At the PBEsol level, ordered Ga0.4Al0.6P0.8As0.2 (R3m) shows a volume per atom of 20.8 Å^3/atom.

At the PBEsol level, Li2TaSbO6 (R-3) shows a C13 of 109.7 GPa, a C33 of 287.9 GPa, a C44 of 123.6 GPa, a ν_VRH of 0.225, an isotropic aggregate VP of 6.733 km/s and a speed of sound (shear waves, polycrystal) of 4.009 km/s.

At the LAK level, ScTiN2 (P4mm) shows a computed band gap of 0.00 eV.

At the HSE06 level, SnZrO3 (Pm-3m) (on the lattice of PbZrO3) shows a computed Eg (direct) of 2.691 eV.

At the PBEsol+D3(BJ) level, Cl6 Si1 Zn1 (P-3) shows a computed band gap of 1.84 eV.

According to LDA, Mn3PdFe3 (R3) (remark: doubtful) has a near-Fermi-level density of states (DOS, window half-width ≈ 0.2 eV) of 1.372 states/eV per atom.

According to PW91, a two-dimensional crystal of Cl1 In2 N1 has an ionization potential (IP) of 5.63 eV.

At the PBEsol level, Ga2 N1 P1 (P3m1) (-1.5% isotropic strain within the (0001) plane) shows a near-Fermi-level density of states (DOS, window half-width ≈ 0.2 eV) of 0.087 states/eV per atom, a strain energy of 5.325 meV per atom and a mean in-plane stress (negative in compression) of -3.681 GPa.

According to HSE06@PBE, monoclinic RbTaO3 (C2/m) (+2.4% uniaxial strain parallel to [010]) has a computed band gap of 5.31 eV.

According to SevenNet-0 (machine-learned potential), Ba1 O6 Pb1 Sn2 (P4/mmm) has a volume per atom of 14.4 Å^3/atom.

According to PBEsol, F3 Fe1 Li1 (Cmc21) (-1.2% isotropic strain within the (001) plane) has a magnetization M of 0.00 μB per atom.

At the MACE-MPA-0 (machine-learned potential) level, Ga2H3P3O9 (P63/m) shows a volume per atom of 12.3 Å^3/atom. Experimentally, it has a volume of 11.55 Å³/atom (diffraction).